Q: What does r2SCAN meta-GGA give for Ba6SbB3S12 (space group P21/c)?
A: The unit-cell edge length a is 12.983 Å, the b is 21.227 Å, the lattice parameter c is 8.499 Å and the interaxial angle β is 101.91 degrees.

Measurements on LaPO4 (P21/c) find a bulk modulus of 125 GPa (single crystal, high-pressure single-crystal X-ray diffraction).
Q: What does revTPSS, Reuss's bound, as under hydrostatic pressure give for lanthanum phosphate (LaPO<sub>4</sub>) (space group P2<sub>1</sub>/c)?
A: The bulk modulus K is 107 GPa.

In the lab, PrAlO3 (R-3c) shows a volume of 10.78 Å³/atom (diffraction).
Q: What does RPBE give for rhombohedral perovskite praseodymium aluminate?
A: The volume is 11.3 Å³ per atom.

As measured, Pt5Se4 (P21/c) has a formation enthalpy of -241.67 kJ/mol.
Q: What does DFT (PBE) give for Pt<sub>5</sub>Se<sub>4</sub> (space group P2<sub>1</sub>/c)?
A: The E<sub>f</sub> is -0.31 eV/atom.

Experimentally, MgTe2O5 (Pbcn) has a = 7.239, b = 10.658, c = 5.988 Å (295 K, diffraction, on the paper's own axes).
Q: What does r²SCAN+D4 give for MgTe<sub>2</sub>O<sub>5</sub> (space group Pbcn)?
A: The unit-cell edge length a is 7.257 Å, the b is 10.643 Å and the lattice parameter c is 5.957 Å.

Q: What does r²SCAN+U give for Ba<sub>2</sub>Cu<sub>3</sub>O<sub>4</sub>Cl<sub>2</sub> (space group I4/mmm)?
A: The magnetization M is 0.09 μB per atom.

Experimentally, ZnS (F-43m) has a highest zone-centre phonon of 277.5 cm⁻¹ (16 K, Raman scattering).
Q: What does PET-MAD, harmonic, on a structure that the potential relaxed and DFT didn't give for zinc-blende ZnS (space group F-43m) (remark: without LO-TO splitting)?
A: The highest Γ-point phonon frequency is 277 cm-1.

Experiment gives Tc (P63/mmc) a longitudinal speed of sound of 6.22 km/s (hcp, polycrystal, 298 K), a transverse speed of sound of 3270 m/s, or 3.27 km/s (hcp, polycrystal, 298 K) and a Debye temperature of 422 K (298 K).
Q: What does optB86b-vdW give for hexagonal close-packed technetium?
A: The P-wave velocity is 6.65 km/s, the speed of sound (shear) is 3.55 km/s and the Debye temperature T<sub>D</sub> is 486 K.

Experimentally, Ta2C (P-3m1) has a formation enthalpy of -203 kJ/mol, or -0.7013 eV/atom (298 K).
Q: What does BEEF-vdW give for α-tantalum hemicarbide (space group P-3m1)?
A: The E<sub>f</sub> is -0.60 eV/atom.

Measurements on Li(H2SeO3)(HSeO3) (Pc) find an optical gap of 4.9 eV (single crystal, 298 K, approximate value, optical absorption edge).
Task: estimate the G0W0@r²SCAN, plus r²SCAN's shift by spin-orbit coupling result for lithium trihydrogen selenite (Li(H<sub>2</sub>SeO<sub>3</sub>)(HSeO<sub>3</sub>)) (space group Pc) (on the r2SCAN structure).
Answer: calculated band gap E<sub>g</sub> 7.29 eV

Q: What does RPBE give for LiCrGe<sub>2</sub>O<sub>6</sub> pyroxene?
A: The stiffness matrix element C33 is 141 GPa, the stiffness matrix element C44 is 54.3 GPa and the stiffness matrix element C66 is 61.7 GPa.

Task: estimate the revPBE result for half-Heusler niobium iron antimonide.
Answer: stiffness matrix element C33 300 GPa, stiffness matrix element C44 63.9 GPa and stiffness matrix element C66 63.9 GPa

Q: What does BEEF-vdW give for La<sub>3</sub>Si<sub>2</sub> (space group P4/mbm)?
A: The E<sub>f</sub> is -0.62 eV/atom.

Measurements on YbFe2O4 (R-3m) find a = 3.45 Å.
Task: estimate the DFT (PBE) result for YbFe<sub>2</sub>O<sub>4</sub> (space group R-3m).
Answer: unit-cell edge length a 3.446 Å and lattice parameter c 25.468 Å

In the lab, Fe2P (P-62m) shows a bulk modulus of 165 GPa (powder).
Task: estimate the r2SCAN meta-GGA result for barringerite (diiron phosphide).
Answer: bulk modulus K 227 GPa

When BaRuO3 (R-3m) is measured, the volume is 13.78 Å³/atom (diffraction).
Task: estimate the BLYP result for 9R-BaRuO3 (space group R-3m).
Answer: volume 14.8 Å³ per atom

Experiment gives LaFe4Sb12 (Im-3) a = 9.139 Å (filled skutterudite).
Q: What does RPBE give for LaFe4Sb12 (space group Im-3)?
A: The unit-cell edge length a is 9.261 Å.

Measurements on NiNb2O6 (Pbcn) find a volume of 11.09 Å³/atom (diffraction).
Task: estimate the HSE06+D3 result for NiNb2O6 (space group Pbcn) (remark: D3 may have made this false).
Answer: volume 10.9 Å³ per atom

Q: What does revTPSS give for hydrogen trititanate (Ti<sub>3</sub>O<sub>5</sub>(OH)<sub>2</sub>) (space group C2/m)?
A: The E<sub>f</sub> is -2.45 eV/atom.

Task: estimate the r2SCAN meta-GGA result for Bi<sub>3</sub>(TeO<sub>6</sub>)(BO<sub>3</sub>) (space group P6<sub>3</sub>).
Answer: calculated minimum direct band gap 3.43 eV

Experimentally, BeAlSiO4(OH) (P21/c) has a refractive index of 1.655 (euclase, single crystal, at 589 nm, single value) and a size of the birefringence of 0.019 (euclase, single crystal, at 589 nm).
Task: estimate the r2SCAN meta-GGA result for BeAlSiO4(OH) (space group P21/c) (on the r2SCAN+D4 structure) (remark: of the electrons alone, at long wavelengths).
Answer: real part of the refractive index 1.66 and linear birefringence 0.0196

Task: estimate the r2SCAN meta-GGA result for brannerite-type magnesium metavanadate.
Answer: calculated band gap E<sub>g</sub> 2.98 eV

Experiment gives MnS2 (Pa-3) a volume of 18.76 Å³/atom (diffraction).
Q: What does r²SCAN+D3 give for hauerite (MnS2) (space group Pa-3) (remark: D3 may have made this false)?
A: The volume is 18.1 Å³ per atom.

As measured, CaMoO4 (I41/a) has a bulk modulus of 81.5 GPa (single crystal, 298 K, Reuss value from single-crystal elastic constants).
Task: estimate the rVV10 result for powellite (calcium molybdate).
Answer: bulk modulus K 84 GPa

As measured, RuO2 (Pa-3) has a C44 of 144 GPa (Brillouin scattering).
Q: What does DFT (PBEsol) give for modified-fluorite ruthenium(IV) oxide?
A: The stiffness matrix element C33 is 504 GPa, the stiffness matrix element C44 is 174 GPa and the stiffness matrix element C66 is 174 GPa.

Experimentally, Pd2MnSn (Fm-3m) has a = 6.38 Å (L21, 298 K).
Q: What does RPBE give for Pd2MnSn (space group Fm-3m)?
A: The unit-cell edge length a is 6.488 Å.

In experiments on Li2B4O7 (I41cd), a = 9.477, c = 10.286 Å (tetragonal).
Q: What does r2SCAN meta-GGA give for LTB (Li<sub>2</sub>B<sub>4</sub>O<sub>7</sub>) (space group I4<sub>1</sub>cd)?
A: The unit-cell edge length a is 9.457 Å and the lattice parameter c is 10.473 Å.

Measurements on CaSi2O5 (C2/c) find a volume of 10.00 Å³/atom (diffraction).
Task: estimate the LAK result for titanite-type CaSi2O5 (space group C2/c).
Answer: volume 10.1 Å³ per atom

Task: estimate the optB86b-vdW result for CdSc2S4 (space group Fd-3m).
Answer: E<sub>f</sub> -1.66 eV/atom

Measurements on Zn3P2S8 (P-4n2) find a = 7.823, c = 9.053 Å (diffraction).
Task: estimate the AM05 result for Zn<sub>3</sub>P<sub>2</sub>S<sub>8</sub> (space group P-4n2).
Answer: unit-cell edge length a 7.799 Å and lattice parameter c 9.082 Å

Experimentally, LiH (Fm-3m) has a zone-centre TO phonon of 584 cm⁻¹ (table mostly at 300 K).
Q: What does revPBE give for lithium hydride (LiH) (space group Fm-3m)?
A: The zone-center TO phonon frequency is 554 cm-1.

Experimentally, Na2ZnGe2S6 (Cc) has a volume of 22.68 Å³/atom (293 K, diffraction).
Task: estimate the optB86b-vdW result for Na2ZnGe2S6 (space group Cc).
Answer: volume 23.0 Å³ per atom